{"compound": "monoclinic Bi2Mo3O12", "space_group": "P21/c", "experiment": "volume = 14.13 Å³/atom (296 K, diffraction)", "method": "PBE0", "volume [Å³/atom]": 14.5}
{"compound": "chalcopyrite-type ZnSnP2", "experiment": "bulk modulus = 69.4 GPa (chalcopyrite, 298 K)", "method": "PBE0", "K_0 [GPa]": 74}
{"compound": "Mn5Si3-type Ti5Si3", "experiment": "C33 = 268 GPa (hexagonal Ti5Si3, 298 K), C44 = 93 GPa (hexagonal Ti5Si3, 298 K), C66 = 89.3 GPa (single crystal, rectangular parallelepiped resonance)", "method": "optB86b-vdW", "elastic stiffness coefficient c33 [GPa]": 275, "elastic stiffness coefficient c44 [GPa]": 93.4, "elastic stiffness coefficient c66 [GPa]": 85.3}
{"compound": "yttrium gallium garnet (Y3Ga5O12)", "experiment": "refractive index = 1.93 (single crystal, at 633 nm)", "method": "revPBE", "remark": "of the electrons alone, at long wavelengths", "index of refraction (n)": 2.04, "n_max − n_min": 0.000}